Calculated properties

Formula & Space group & System & Theory & Remark & Result & observed \\
\hline
V2CGe & R3m & - & rSCAN & - & E$_{f}$ -0.53 eV per atom & - \\
tetragonal AlN$_{7}$Sc$_{6}$ & I4/mmm & - & HSE06 & - & volume per atom 10.9 Å³ per atom & - \\
tetragonal magnesium boron nitride & P4/mmm & - & PET-MAD-S 1.6 (machine-learned potential) & - & arithmetic mean of the Voigt and Reuss shear moduli 50.10 GPa; VRH Young's modulus 131.7 GPa; C11 275.5 GPa; C12 26.23 GPa; C13 42.78 GPa; C33 292.9 GPa & - \\
orthorhombic GeMo$_{2}$O$_{8}$Sn & Imm2 & - & PBEsol+SOC & not the ground state & calculated energy gap 0.00 eV & - \\
monoclinic Cd$_{2}$Hg$_{2}$Se$_{5}$Zn & Cm & -0.75% biaxial strain in the (001) plane & LDA & - & volume per atom 26.5 Å³ per atom & - \\
Y4N2Br3Cl3 & Cm & - & HSE06 & - & direction-averaged hole mass m$_{h}$ (harmonic mean) 2.618 m₀; ΔH$_{mix}$ relative to Y$_{2}$NCl$_{3}$ (C2/m) and Y$_{2}$NBr$_{3}$ (C2/m) -0.222 meV atom⁻¹ & - \\
hexagonal Co$_{2}$In$_{3}$Ti$_{3}$ & P-62m & on the lattice of Zr3Co2In3 & PBEsol & - & electronic DOS in a window of about ±0.2 eV centered on the Fermi energy 0.704 states/eV per atom & - \\
zinc-blende InP & F-43m & +3.6% shear strain between [001] and [110] & PBEsol & - & calculated min. direct gap 0.434 eV & unstrained InP (zincblende, F-43m): band gap 1.42 eV (0 K) \\
rhombohedral Ba$_{3}$Ga$_{4}$O$_{9}$ & R-3m & - & MACE-MPA-0 (machine-learned potential) & - & lowest Γ-point phonon frequency excluding acoustic modes (imaginary reported as negative) -72.25 cm⁻¹ & - \\
ZrAuGa & F-43m & - & r2SCAN & - & volumetric mass density 9.671 g/cm^3; average nearest-neighbour interatomic distance 2.713 Å; a-axis length 6.264 Å; mean distance d$_{avg}$ of the 4 nearest atoms from the Zr site 2.713 Å & - \\
B2 CoTi & Pm-3m & - & r2SCAN & - & electronic DOS in a window of about ±0.2 eV centered on the Fermi energy 0.597 states/eV per atom; mean magnitude of the group velocity on the Fermi surface 4.184 10⁵ m/s; degree of spin polarisation around E$_{F}$ 65.64 %; maximum local spin moment 1.376 Bohr magnetons & - \\
triclinic Hg$_{2}$I$_{2}$P & P-1 & - & rVV10 & - & speed of sound (shear waves, polycrystal) 1.135 km/s; Debye temperature Θ$_{D}$ from the average sound velocity 117.4 K & - \\
TiRuIrAl & F-43m & - & rev-vdW-DF2 & without LO-TO splitting & highest Γ-point phonon frequency 324 cm⁻¹ & - \\
orthorhombic GaHf$_{2}$Zn$_{3}$ & Pmm2 & - & PBEsol & - & electronic DOS in a window of about ±0.2 eV centered on the Fermi energy 0.452 states/eV per atom; arithmetic mean of the Voigt and Reuss shear moduli 84.73 GPa; VRH Young's modulus 207.9 GPa; direction-averaged Drude plasma frequency 3.849 eV; ρ × λ (directional average) 15.90 10⁻¹⁶ Ω m²; isotropic Poisson ratio (VRH) 0.227 & - \\
cubic FeGaRhZr & F-43m & - & MACE-MPA-0 (machine-learned potential) & - & lowest Γ-point phonon frequency excluding acoustic modes (imaginary reported as negative) 156.4 cm⁻¹ & - \\
orthorhombic FeGa & Cmcm & - & r2SCAN & not the ground state & electronic DOS in a window of about ±0.2 eV centered on the Fermi energy 0.419 states/eV per atom; mean magnitude of the group velocity on the Fermi surface 4.895 10⁵ m/s; degree of spin polarisation around E$_{F}$ -37.02 %; maximum local spin moment 2.536 Bohr magnetons & - \\
Ba2SrPbTe4 & P2/m & - & PBEsol & - & direction-averaged hole mass m$_{h}$ (harmonic mean) 0.536 m₀; arithmetic mean of the Voigt and Reuss shear moduli 19.31 GPa; VRH Young's modulus 49.07 GPa; isotropic Poisson ratio (VRH) 0.271; speed of sound (longitudinal, polycrystalline) 3.237 km/s & - \\
ZrTiSe2Te2 & P2/m & - & HSE12 & - & calculated energy gap 0.00 eV & - \\
cubic CoGaMn$_{2}$ & F-43m & +3.6% biaxial strain in the (001) plane & PBEsol+SOC & - & magnetic moment per atom 1.82 Bohr magnetons per atom & CoGaMn2 (F-43m): net moment 0.512 μB/atom (at 2 K, by magnetometry, on a single crystal) \\
tetragonal AgK$_{5}$O$_{2}$Po & P4/mmm & - & DD-RSH-CAM & - & calculated energy gap 3.39 eV & - \\
monoclinic sodium ozonide & P2$_{1}$ & +0.5% uniaxial strain along [001] & r2SCAN & - & electronic DOS in a window of about ±0.2 eV centered on the Fermi energy 1.142 states/eV per atom; E$_{strained}$ − E$_{unstrained}$ -0.020 meV atom⁻¹; uniaxial stress σ (positive in tension) 0.095 GPa & - \\
tetragonal Hf$_{3}$Te$_{2}$ & I4/mmm & - & rev-vdW-DF2 & - & electronic DOS in a window of about ±0.2 eV centered on the Fermi energy 0.564 states/eV per atom & - \\
monoclinic C$_{2}$LiS$_{2}$ & C2/m & - & r2SCAN & - & a-axis length 7.337 Å; b 10.85 Å; lattice constant c 4.744 Å; volumetric mass density 1.696 g/cm^3; average nearest-neighbour interatomic distance 1.745 Å; β (conventional cell) 99.56 ° & - \\
trigonal As$_{3}$In$_{4}$N & P3m1 & at 1.5 GPa & LDA & - & volume per atom 23.8 Å³ per atom & - \\
chalcopyrite silver indium telluride & - & -2.4% biaxial strain in the (100) plane, other dimensions held & M11 & - & calculated energy gap 5.16 eV & unstrained AgInTe2 (I-42d): band gap 1.04 eV \\
orthorhombic SiSn & Pmma & at 2 GPa & r2SCAN & - & volume per atom 26.2 Å³ per atom & - \\
orthorhombic BClSe & Amm2 & +2% uniaxial strain along [010] & HSE06+D3 & - & calculated energy gap 2.97 eV & - \\
orthorhombic AlAsIn$_{3}$P$_{3}$ & Pmm2 & - & PBEsol & - & highest Γ-point phonon frequency of the simulation cell 401.0 cm⁻¹; ΔH$_{mix}$ relative to In$_{3}$AlP$_{4}$ (Pmm2) and In$_{3}$AlAs$_{4}$ (Pmm2) 4.321 meV atom⁻¹ & - \\
tetragonal BiCu$_{2}$LiS$_{4}$ & I-42m & - & SevenNet-0 (machine-learned potential) & - & lowest Γ-point phonon frequency excluding acoustic modes (imaginary reported as negative) 54.13 cm⁻¹ & - \\
monoclinic Al$_{2}$Cu$_{3}$GaS$_{6}$ & C2/m & - & RS-DDH & - & calculated energy gap 2.29 eV & - \\
rhombohedral thallium bismuth selenide & R3m & - & AFQMC & - & atomisation energy per atom 3.022 eV per atom & - \\
tetragonal AlBaGaSe$_{4}$ & P4/nbm & - & MACE-MPA-0 (machine-learned potential) & - & lowest Γ-point phonon frequency excluding acoustic modes (imaginary reported as negative) 35.57 cm⁻¹ & - \\